Calculated properties

[PBEsol] Pd2LaEuAs2 in P-3m1: mean density of states in a window of roughly ±0.2 eV centred on E_F = 1.747 states/eV per atom, spin polarisation near the Fermi level = 86.38 %, largest single-site spin moment (m_max) = 6.439 μ_B
[r2SCAN] PtTeSe in Pmn21: theoretical electronic band gap = 0.00 eV
[PBEsol] SnCu5 in Cmmm, at a pressure of 12 GPa: mean density of states in a window of roughly ±0.2 eV centred on E_F = 0.272 states/eV per atom
[PBEsol] CoZnKH6 in P312: Debye temperature derived from elastic moduli = 380.5 K
[PBEsol] Hg3Mg2Te5 in I-4m2, +1.6% (001) biaxial strain: total energy per atom referenced to zero strain = 1.962 meV atom⁻¹, ⟨σ_∥⟩ (tension positive) = 0.572 GPa
[CHGNet 0.3.0 (machine-learned potential)] K2Cd2STeSe in Cm, -0.75% biaxial strain in the (001) plane: total energy per atom referenced to zero strain = 0.163 meV atom⁻¹, ⟨σ_∥⟩ (tension positive) = -0.114 GPa
[rev-vdW-DF2] Ga4N2PSb in Cm: volume = 17.8 Å^3/atom
[r2SCAN+D3(BJ)] 1T-PtSe2 in P-3m1, +2.25% biaxial strain in the (0001) plane: wavenumber of the lowest-lying optical phonon at the Brillouin zone centre (negative if imaginary) = 168.4 cm-1
[SevenNet-0 (machine-learned potential)] CeAg3Sb2 in P-3m1: enthalpy of formation = -0.34 eV/atom
[TASK] YAgS2 in C2/m: m_h* (harmonic average over directions) = 0.544 m_0
[HSE06] SbAl7P2As6 in Pm (remark: doubtful): m_h* (harmonic average over directions) = 0.569 m_0
[mBEEF] PuTe in Pm-3m: volume = 26.5 Å^3/atom [lab value: PuTe (Fm-3m): volume = 29.09 Å³/atom (diffraction)]
[PET-OMat-S+D3(BJ) (machine-learned potential)] TaAg2LiSe4 in I-4: volume = 25.2 Å^3/atom
[PET-OMat-S (machine-learned potential)] Hf8Pd4As3P in Cm: Voigt–Reuss–Hill shear modulus = 48.16 GPa, modulus of elasticity (Hill average) = 129.5 GPa, VRH Poisson's ratio = 0.344, polycrystalline longitudinal sound velocity = 4.145 km s⁻¹, v_t (polycrystal) = 2.019 km s⁻¹, Debye temperature derived from elastic moduli = 255.2 K
[PBEsol] Bi2Mn3Sr2O2 in I4/mmm, spin-polarized, FM: volume = 18.5 Å^3/atom
[HSE06] davemaoite (CaSiO3) in Pm-3m, at a pressure of 3 GPa: theoretical electronic band gap = 6.03 eV
[PBEsol] Ge7Si in P-4m2, -2.4% biaxial strain in (001), no Poisson relaxation: total energy per atom referenced to zero strain = 14.61 meV atom⁻¹, ⟨σ_∥⟩ (tension positive) = -4.559 GPa
[rev-vdW-DF2] W2Sn3S6Se4 in P3m1: mean density of states in a window of roughly ±0.4 eV centred on E_F = 0.273 states/eV per atom
[HSE06] IrBaSiO6 in P312, shear strain of +6.75% between the [0001] and [11-20] directions (remark: doubtful): theoretical electronic band gap = 0.94 eV
[HSEsol] In2K3Br5 in I4/mmm: theoretical electronic band gap = 2.31 eV
[r2SCAN] In4B2Sb3As3 in P-4m2: ρ = 5.735 g cm⁻³, avg. NN distance r_NN = 2.507 Å, length of lattice vector a = 4.115 Å, unit cell dimension c = 18.31 Å, ⟨d⟩ from the B site to its 4 NNs = 2.343 Å
[PBEsol] ZrCo2Al in Fm-3m, on the lattice of ZrCo2Ga: avg. NN distance r_NN = 2.588 Å, ⟨d⟩ from the Al site to its 8 NNs = 2.588 Å
[r2SCAN+D3(BJ)] TiCaCl5 in C2/c (remark: doubtful): m_h* (harmonic average over directions) = 4.721 m_0
[r2SCAN] alpha-Sr2VO4 in I4/mmm, -0.75% biaxial strain in the (001) plane: length of lattice vector a = 3.770 Å, unit cell dimension c = 12.81 Å, ρ = 5.293 g cm⁻³, avg. NN distance r_NN = 2.099 Å, smallest first-neighbour distance of strontium = 2.502 Å, maximum first-shell bond length around strontium = 2.669 Å [lab value: unstrained Sr2VO4 (K2NiF4 type, I4/mmm): a = 3.837, c = 12.576 Å (powder, X-ray and neutron diffraction)]
[r2SCAN] In8Ge3 in C2/m (remark: doubtful): mean density of states in a window of roughly ±0.4 eV centred on E_F = 0.416 states/eV per atom
[r2SCAN+D3(BJ)] C10H2I2O2S2 in P21/c, at a pressure of 3 GPa: maximum first-shell bond length around oxygen = 1.227 Å, relative change in volume ΔV/V_0 = -14.40 %
[PBEsol] SnMn8 in I4/mmm: volume = 11.4 Å^3/atom
[SOGGA] CdAg2GeSe3Te in Cm: enthalpy of formation = -0.18 eV/atom
[PBEsol] Ga2Y2Sc3N7 in R3m, -2.4% (0001) biaxial strain: total energy per atom referenced to zero strain = 19.71 meV atom⁻¹, ⟨σ_∥⟩ (tension positive) = -11.63 GPa
[PBEsol] WAl2 in P6422, at 2 GPa: volume = 15.0 Å^3/atom
[PBEsol] AlIn2As2Sb in P-3m1: enthalpy of formation = -0.08 eV/atom
[HSE06] Ni2PtRu7 in P3m1 (remark: doubtful: it includes the strain energy of another functional's geometry): enthalpy of formation = 0.14 eV/atom